First-principles data

1. Hf2PbSi [Pmn21, orthorhombic], (100) face, 4.0 Å thin film: DFT-PBEsol WF 4.34 eV
2. MgCd2STe2 [I-4m2, tetragonal], point defect Te_Cd^{0}, periodic cell with 30 atoms: B3LYP (remark: doubtful) calculated largest Eg near the Fermi energy 1.235 eV
3. MgHg2 [I4/mmm, tetragonal], point defect H_i^{0}, 27-atom supercell, Hg-rich conditions: SevenNet-0 (machine-learned potential) (remark: doubtful: it relaxed to a cell whose proportions differ from the given one's by over 8%) energy of formation 0.53 eV
4. HfSe2 [P-3m1, trigonal], point defect P_Se, -0.75% biaxial strain in the (0001) plane, 1/18 doping: PET-OMAD-S+D3(BJ) (machine-learned potential) substitution energy 1.77 eV
5. HfWN2 [P-6m2], (11-20) surface, 7.4 Å film: PET-MAD-S 1.6 (machine-learned potential) surface formation energy 2.69 J/m^2
6. Al6P2As3Sb [Cm, monoclinic], (010) face, 12.1 Å thin film: SCAN electron affinity χ 3.76 eV
7. InAlN2 [P3m1, trigonal]: DFT-PBEsol atomic volume 12.9 Å³/atom
8. orthorhombic GeS [Pnma], sheet, 4 layers: optB86b-vdW calculated Eg^dir 1.323 eV; vs expt.: bulk GeS (Pnma): smallest direct gap 1.7 eV (single crystal, 20 K, photoreflectance)
9. KTiSe2 [R3m, rhombohedral], (11-20) face, 7.5 Å thin film: hybrid DFT (HSE06) total magnetic moment per atom 0.25 μB per atom
10. Ir2MoWO10 [Cm, monoclinic]: DFT-PBEsol density of states N(E) averaged over approximately EF ± 0.4 eV 0.304 states/eV per atom, mixing enthalpy with respect to Amm2 IrMoO5 and Amm2 IrWO5 -0.732 meV/atom
11. BaSrPb2O6 [Imm2, orthorhombic]: DFT (r2SCAN) Sr–neighbour distance averaged over the 5 closest atoms 2.590 Å
12. MgZnO2 [R3m], (11-20) surface, 8.2 Å film: DFT (LDA) valence band maximum below the vacuum level 5.82 eV
13. ilmenite-type ZnGeO3, point defect Al_Ge, substitution level 1/8: DFT-PBE M_tot per cell 1 Bohr magnetons, highest spin magnetic moment among all atomic sites 0.051 Bohr magnetons
14. SnGeSi4 [Imm2, orthorhombic]: PW91 electron effective mass m* 0.27 m₀
15. GeAsSe [Pnna], sheet, 2 layers: PBE+D3(BJ) valence band maximum below the vacuum level 5.57 eV
16. L12 ScIn3: DFT-PBEsol enthalpy of formation -0.39 eV per atom
17. HfZrTiN3 [Imm2], (010) surface, 8.9 Å film: DFT-PBEsol surface formation energy 1.62 J/m^2
18. WMoIn2As2 [C2/m, monoclinic]: DFT-PBEsol atomic volume 17.6 Å³/atom
19. AgCuAs2Te2 [Pmn21, orthorhombic], point defect Se_Te (next to 3 Ag and 1 As), substitution level 1/8: PET-OMat-S (machine-learned potential) substitution energy -0.21 eV
20. Al5GaAs6 [P31m], (10-10) surface, 18.2 Å film: AM05 (remark: doubtful: it includes the strain energy of another functional's geometry) surface formation energy 0.71 J/m^2
21. ST12 C: SCAN atomic volume 5.6 Å³/atom; vs expt.: C (Fd-3m): volume 5.67 Å³/atom (313 K, diffraction)
22. AlBN2 [R3m, rhombohedral], point defect O_N (site 4 of 4), substitution level 1/16: DFT-PBE calculated energy separation between the highest filled and lowest empty states 0.000 eV
23. HfTiB2 [Pmn21, orthorhombic], (100) face, 9.4 Å thin film: DFT-PBEsol average distance from each atom to its closest neighbor 2.069 Å, vertical distance between the film's topmost and bottommost nuclei 8.011 Å, minimum interatomic distance 1.732 Å
24. NaFeAs [P4/nmm], Hf substituting for Na, 1 in 8: TPSS (remark: doubtful: it includes the strain energy of another functional's geometry) substitution energy -0.38 eV